## MoWS2Se2 (C2/m, #12), freestanding sheet, 1 layer
rev-vdW-DF2 results
calculated smallest direct gap: 1.702 eV
experimental value: MoWS2Se2 (alloy, P63/mmc): optical gap 1.74 eV (nanostructure, UV-Vis absorbance)

## Co4FeGe (C2/m, #12), (110) slab, 12.6 Å film
HISS results
calculated energy band gap: 0.00 eV

## AlPt2MgCa, (100)-oriented slab, about 10 Å thick, with In for the outermost Al
vdW-DF3-opt1 results
remark: doubtful
mean density of states in a window of roughly ±0.2 eV centred on EF: 0.398 states/eV per atom

## Al2La3Mg (P-3m1, #164), neutral V_La center (next to 4 Al and 4 Mg), 48-atom cell
DFT-LDA results
mean density of states in a window of roughly ±0.4 eV centred on EF: 0.809 states/eV per atom

## CaS2C2O6F6 (R-3, #148), freestanding sheet, 2 layers
r2SCAN+D4 results
ionization potential: 8.42 eV

## Al6Rh3Co2Pt (Cmmm, #65)
hybrid DFT (HSE06) results
remark: doubtful: it includes the strain energy of another functional's geometry
formation energy: -1.05 eV/atom

## MoTi2Si2 (P4/mbm, #127)
DFT (r2SCAN) results
cell parameter a: 6.513 angstrom
unit-cell edge length c: 3.477 angstrom

## Cd2CaCs2S4 (C2/m, #12), (010) slab, 8.4 Å film
r2SCAN+D3(BJ) results
ionization potential: 4.19 eV

## Al2In4N3P3 (Cm, #8), neutral V_In center (next to 1 N and 3 P), 36-atom cell, from the pure elements
hybrid DFT (HSE06) results
remark: doubtful: it includes the strain energy of another functional's geometry
E_form: 2.67 eV

## Pt5S4Se5Te (P3m1, #156), neutral S_Pt center (site 4 of 5), 45-atom cell, from the pure elements
rVV10 results
E_form: 1.68 eV

## AgPdS4 (P2/c, #13), (010) slab, 3.9 Å film
HISS results
calculated energy band gap: 0.00 eV

## Rh2FeS4 (Fd-3m, #227)
DFT (PBEsol) results
mean density of states in a window of roughly ±0.4 eV centred on EF: 0.565 states/eV per atom

## MoTiTe4 (P-3m1, #164), Se_Te center (site 1 of 4), 1 in 24
r2SCAN+rVV10 results
mean density of states in a window of roughly ±0.4 eV centred on EF: 0.304 states/eV per atom

## Rh4CrTi5 (P4/mmm, #123), (110) slab, 4.2 Å film
HSE12 results
calculated energy band gap: 0.00 eV

## Al7P2As5 (I-4m2, #119), neutral P_i center, 70-atom cell
hybrid DFT (HSE06) results
maximum host-atom displacement: 0.923 angstrom

## VW4O12 (I4/mmm), neutral W vacancy, 34-atom cell
hybrid DFT (HSE06) results
remark: doubtful
total spin magnetic moment of the cell: 1.114 Bohr magnetons
max. atomic spin moment ms: 0.533 Bohr magnetons